antiperovskite RhFe3N, (001)-plane biaxial strain: -0.5% / LDA (VWN) / magnetic moment 1.61 Bohr magnetons per atom; vs measured: unstrained RhFe3N (Pm-3m): saturation moment per atom = 1.66 μB (powder, saturation magnetisation)
AlV4C3 MAX phase (P6_3/mmc, #194), (0001)-plane biaxial strain: +1.5% / LAK / calculated VBM–CBM gap 0.00 eV
HgCaF2I2 (R-3m, #166) / PET-OMat-S (machine-learned potential) / V/N 37.1 Å³/atom
SnCrCuS4 (Imma, #74), [100], [001] shear strain component = +4.5% / PBEsol+U / highest spin moment of any atom 3.127 Bohr magnetons
NbHf2O6 (P-3m1, #164) / PBEsol (remark: doubtful: the average over energy may be far from the value at the Fermi level itself, and can even change the other way) / density of electronic states g(E) within roughly 0.2 eV on either side of the Fermi level 0.701 states/eV per atom
Ni2In-type calcium hydride (P6_3/mmc, #194) / PBE / relative energy E_rel (reference: Pnma structure) 56.36 meV per atom
Ca2CdSnCl8 (P4mm) / optB88-vdW / V/N 28.0 Å³/atom
BST50 (Fm-3m, #225) / CHGNet 0.3.0 (machine-learned potential) / V/N 12.7 Å³/atom
TaSiC2 (P63mc) / PBEsol / unit-cell parameter a 3.190 angstrom / c lattice constant 11.05 angstrom / mass per unit volume 7.949 g/cm³ / mean distance to the closest neighbouring atom 1.956 angstrom / distance from carbon to the closest atom in its first coordination shell 1.924 angstrom / longest C–X distance (X = first-shell neighbor) 2.154 angstrom
AuInS3 (C2/c, #15), (100)-plane biaxial strain: +2.4% / PET-OMAD-S (machine-learned potential) / energy relative to the unstrained structure 4.115 meV per atom / average of the two in-plane principal stresses (tension taken as positive) 1.251 GPa
SnC2O6 (C222) / PBEsol / me* 0.64 m_e
SiGe (Pmma) / r²SCAN / isotropic shear modulus μ (Hill approximation) 62.97 GPa / polycrystalline Young's modulus (Hill) 151.9 GPa / Poisson's ratio (Voigt–Reuss–Hill average) 0.206 / Vickers hardness (empirical model) 9.508 GPa / longitudinal sound speed in the polycrystalline material 6.599 km s⁻¹
cubic BTO / PBEsol / isotropic shear modulus μ (Hill approximation) 116.4 GPa / polycrystalline Young's modulus (Hill) 287.2 GPa / C11 319.1 GPa / C12 110.1 GPa / C44 125.1 GPa; vs measured: Young's modulus = 120 GPa (cubic, ceramic, above Tc), C11 = 214 GPa (cubic), C12 = 140 GPa (cubic), C44 = 108 GPa (cubic, single crystal, paraelectric phase); BaTiO3 (tetragonal, P4mm): shear modulus = 67 GPa (polycrystal, 293 K)
Ga2In2P3As (Pmm2, #25) / PET-OMAD-S (machine-learned potential) / V/N 23.3 Å³/atom
T′-CuEu2O4 / PBE / V/N 13.3 Å³/atom
MoWO6 (P4/mmm, #123) / PBE / lowest zone-center optical phonon frequency (negative if imaginary) -418.1 cm⁻¹
Bi2TeSe (P3m1, #156), (0001)-plane biaxial strain: +2% / GFN1-xTB (tight binding) / V/N 29.0 Å³/atom
HfZrS4 (P-6m2, #187) / PBE+D3(BJ) (remark: doubtful) / density of electronic states g(E) within roughly 0.2 eV on either side of the Fermi level 0.141 states/eV per atom
Sn3S4Se2, two-dimensional crystal, in-plane uniaxial ε = +1.5%, ⊥ shortest lattice translation / PBE+D3(BJ) / ionisation energy 6.11 eV
SnSi5 (P31m, #157) / GFN1-xTB (tight binding) / lowest zone-center optical phonon frequency (negative if imaginary) 62.38 cm⁻¹
SnWS4 (Imma, #74), under uniaxial strain of +1% in the [010] direction, other dimensions fixed / rev-vdW-DF2 / calculated VBM–CBM gap 0.00 eV
Mg2GeSiN4 (I-4, #82), pressurized to 5 GPa / PBEsol / dilatation ΔV/V -2.807 %
KCsCl2 (R-3m, #166), pressurized to 2 GPa / PBE / V/N 34.1 Å³/atom
ScCuF4 (R-3m, #166) / SevenNet-0 (machine-learned potential) (remark: without LO-TO splitting) / ω_max(Γ) 428 cm⁻¹